DFT results

Formula & Space group & Case & experiment & Method & Remark & Result \\
\hline
Ge1 O8 Si1 Sn2 & I-4, #82 & +0.8% equibiaxial strain in (110) & - & HSE06@PBE & - & computed band gap 3.30 eV \\
LiCaGa & P-6m2 & -2.4% biaxial strain in the (0001) plane & - & PBEsol & doubtful & density of states within about 0.2 eV of the Fermi level 0.941 states/eV per atom; energy relative to the unstrained cell 6.924 meV/atom \\
MnCoNi6 & P4/mmm & - & - & PBEsol & doubtful & density of states at the Fermi level 1.102 states/eV per atom \\
Au2 Li4 Pb1 Sn1 & R3m, #160 & - & - & PBEsol+D3(BJ) & - & density of states within about 0.2 eV of the Fermi level 0.258 states/eV per atom \\
cubic barium zirconium oxide & - & -1.5% equibiaxial strain in (001) & unstrained BaZrO3 (Pm-3m): band gap = 5.1 eV (powder, UV-vis diffuse reflectance) & HSE06 & - & computed band gap 4.61 eV \\
rock-salt titanium(III) nitride & Fm-3m, #225 & -3% [001] uniaxial strain & - & PBE & - & lowest optical phonon at the zone centre (negative if imaginary) 488.8 cm⁻¹ \\
CdCl2 & P-3m1 & - & CdCl2 (R-3m): volume = 24.94 Å³/atom (diffraction) & PBE+D3(BJ) & - & volume 25.2 Å³/atom \\
Ag1 Li1 O6 Ta2 & Cmmm, #65 & P = 2 GPa & - & vdW-DF & - & electron effective mass 0.43 m_e \\
KLaSn2O6 & P4/mmm & - & - & PBEsol & - & volume 13.4 Å³/atom \\
K1 Nb1 S3 & R3m, #160 & -0.75% [0001] uniaxial strain & - & PBE & - & lattice constant a 6.935 Å; lattice constant c 8.640 Å; density 3.159 g/cm³; mean distance to the nearest neighbour 2.509 Å; shortest distance from S to its first shell of neighbours 2.279 Å; longest distance from S to its first shell of neighbours 2.279 Å \\
Ag2AlBC2 & P-6m2 & on the lattice of Na2AlBC2 & - & rev-vdW-DF2 & - & density of states within about 0.2 eV of the Fermi level 0.248 states/eV per atom \\
Nb1 Si6 Ta2 & C222, #21 & - & - & PBE & doubtful: it includes the strain energy of another functional's geometry & formation energy -0.50 eV/atom \\
hexagonal barium vanadium trisulfide & - & - & - & HSE06+D3(BJ) & - & magnetic moment 0.20 μB/atom \\
spinel zinc gallium oxide & - & - & highest zone-centre phonon = 706 cm⁻¹ (powder, Raman) & SevenNet-l3i5 (machine-learned potential) & without LO-TO splitting & highest zone-center phonon 646 cm-1 \\
Pt2 S2 Se1 Te1 & Pm, #6 & - & - & vdW-DF & - & density of states within about 0.4 eV of the Fermi level 0.363 states/eV per atom \\
SnSe2 (stannic selenide) & - & two-dimensional structure, both in-plane lattice constants changed by +0.5% & - & RPBE & - & ionization potential 5.84 eV \\